According to r²SCAN+rVV10, hexagonal LuTlSSe (space group P$\bar{6}$m2, hexagonal) has a calculated E$_{gap}$ of 1.2 eV.
According to r2SCAN meta-GGA, cubic K$_2$GeF$_6$ has a V/N of 15 Å³ per atom. Experiment gives K2GeF6 (P-3m1) a volume of 14.13 Å³/atom (diffraction).